{"compound": "ZnSe", "space_group": "R3m", "method": "PBEsol", "bulk elastic modulus [GPa]": 65, "expt.": "ZnSe (F-43m): bulk modulus = 64.9 GPa (polycrystal, ultrasonic pulse-echo overlap)"}
{"compound": "GaRuU", "space_group": "P6̄2m", "method": "PBEsol+SOC", "calculated band gap Eg [eV]": 0.0, "expt.": "band gap = 0 eV (ZrNiAl type, a metal, no gap)"}
{"compound": "RhCo₄RuMoTa", "space_group": "Amm2", "system": "uniaxially strained by -3% along [100]", "method": "HSE06", "V/N [Å3/atom]": 12}
{"compound": "rock-salt LaS", "space_group": "Fm-3m", "system": "on the lattice of ThS", "method": "r²SCAN+rVV10", "remark": "doubtful", "⟨vF⟩ [10⁵ m/s]": 7.922}
{"compound": "Cr₃MoNbC₂", "space_group": "Cm", "method": "r²SCAN+rVV10", "V/N [Å3/atom]": 11}
{"compound": "Ni₃Co₃FeMn", "space_group": "C2/m", "method": "PBEsol", "formation enthalpy [eV/atom]": 0.0}
{"compound": "SnMg₃Pb₂S₆", "space_group": "P3m1", "method": "PET-OMat-S (machine-learned potential)", "bulk elastic modulus [GPa]": 60}
{"compound": "Al₂Au₂Ni₂ZrHf", "space_group": "P3m1", "method": "SCAN", "electronic DOS in a window of about ±0.2 eV centered on the Fermi energy [states/eV per atom]": 0.442}
{"compound": "TaLiO₂", "space_group": "R3m", "method": "LDA", "formation enthalpy [eV/atom]": -2.7}
{"compound": "CrAs₂S₄", "space_group": "P1̄", "method": "LDA", "maximum local spin moment [μB]": 3.151}
{"compound": "LaTaN2O", "space_group": "P3221", "method": "AM05", "formation enthalpy [eV/atom]": -2.2}
{"compound": "FeCoAl4O8", "space_group": "F-43m", "system": "on the lattice of CdCoAl4O8", "method": "PBEsol+DMFT", "largest screened d-shell local moment in the paramagnetic phase [μB]": 3.857, "largest instantaneous d-shell magnetic moment [μB]": 3.875}
{"compound": "VTaSr₄N₂O₆", "space_group": "Amm2", "method": "HSE06+BSE", "binding energy of the lowest Q = 0 exciton [eV]": 0.525, "E_opt (first bright exciton) [eV]": 1.916}
{"compound": "CH₄", "space_group": "I4̄3m", "system": "P = 1.5 GPa", "method": "r²SCANh", "calculated band gap Eg [eV]": 9.6}
{"compound": "Ag₂SiTe₃", "space_group": "Imm2", "system": "uniaxially strained by +0.75% along [100]", "method": "PBEsol", "V/N [Å3/atom]": 30}
{"compound": "AlAgO₂", "space_group": "P6₃/mmc", "system": "under +2.25% shear between [0001] and [112̄0]", "method": "SOGGA11", "calculated direct band gap [eV]": 2.568}
{"compound": "GaIn₃As₂Sb₂", "space_group": "Pm", "method": "MACE-MPA-0 (machine-learned potential)", "formation enthalpy [eV/atom]": -0.1}
{"compound": "BaCuTiH6", "space_group": "F-43m", "system": "+1% uniaxial strain along [111]", "method": "LDA", "electronic DOS in a window of about ±0.2 eV centered on the Fermi energy [states/eV per atom]": 0.769, "spin polarization near the Fermi level [%]": 95.61, "maximum local spin moment [μB]": 0.813}
{"compound": "CrF₆", "space_group": "R3̄", "system": "+1.5% equibiaxial strain in (112̄0)", "method": "LDA", "elastic strain energy [meV/atom]": 0.835, "⟨σ∥⟩ (tension positive) [GPa]": 0.761}
{"compound": "PdPtZr₃Hf₃", "space_group": "R3", "method": "r²SCAN+rVV10", "electronic DOS in a window of about ±0.2 eV centered on the Fermi energy [states/eV per atom]": 1.070}
{"compound": "alpha-Ta₂C", "system": "-1.5% equibiaxial strain in (112̄0)", "method": "r2SCAN", "cell parameter a [Å]": 3.087, "c-axis length [Å]": 4.872, "crystal density [g cm⁻³]": 15.25, "average nearest-neighbor distance [Å]": 2.162, "shortest center-to-vertex distance in the Ta coordination polyhedron [Å]": 2.162, "maximum distance from Ta to its first-shell neighbors [Å]": 2.190, "expt.": "unstrained Ta2C (P-3m1): density = 15 g/cm³; unstrained Ta2C (α, hexagonal, P-3m1): a = 3.091 Å"}
{"compound": "TiSiC₂", "space_group": "Pmc2₁", "method": "MS1", "CBM effective mass [m₀]": 0.96}
{"compound": "MoVS₄", "space_group": "C2/m", "method": "HSE06+D3(BJ)", "V/N [Å3/atom]": 16}
{"compound": "Co₂Ni₃", "space_group": "Cmmm", "system": "keeping the Rh₃Co₂ lattice", "method": "HSE06", "remark": "doubtful: the cell isn't fully relaxed", "net magnetization [μB/atom]": 1.4}
{"compound": "C₂F₃N", "space_group": "Cmc2₁", "system": "P = 3 GPa", "method": "SevenNet-0+D3(BJ) (machine-learned potential)", "remark": "doubtful: it relaxed to a cell whose proportions differ from the given one's by over 8%", "V/N [Å3/atom]": 13}
{"compound": "In₂CdSiO₆", "space_group": "R3", "system": "R3 ordering, 38% unlike pairs", "method": "r2SCAN", "V/N [Å3/atom]": 11}
{"compound": "Nb3GeO6", "space_group": "P6322", "method": "r2SCAN", "cell parameter a [Å]": 5.085, "c-axis length [Å]": 11.77, "crystal density [g cm⁻³]": 5.635, "average nearest-neighbor distance [Å]": 2.120, "shortest center-to-vertex distance in the O coordination polyhedron [Å]": 2.092, "maximum distance from O to its first-shell neighbors [Å]": 2.496}
{"compound": "AlIn₂Sc₂N₅", "space_group": "R3̄m", "system": "R3̄m ordering, 25% unlike pairs", "method": "PBEsol", "orientationally averaged effective hole mass (harmonic average) [m₀]": 0.724, "energy relative to the R3̄m ordering with 0% unlike pairs [meV/atom]": 11.63}
{"compound": "Li₃PSSe₃", "space_group": "Cm", "method": "TASK", "CBM effective mass [m₀]": 1.20}
{"compound": "ScY₄Sb₅", "space_group": "I4/m", "method": "PBEsol", "formation enthalpy [eV/atom]": -1.1}
{"compound": "Ca₆SO₂Cl₆", "space_group": "P3̄1m", "method": "DD-RSH-CAM", "calculated band gap Eg [eV]": 6.9}
{"compound": "SrPdSi2", "space_group": "Cmcm", "method": "r²SCAN+SOC", "electronic DOS in a window of about ±0.2 eV centered on the Fermi energy [states/eV per atom]": 0.407}